lithium zinc thiophosphate (space group #82) was studied in PET-OMat-S (machine-learned potential), where its volume per atom equals 22.0 Å³ per atom. In experiments on it, the volume is 20.96 Å³/atom (diffraction).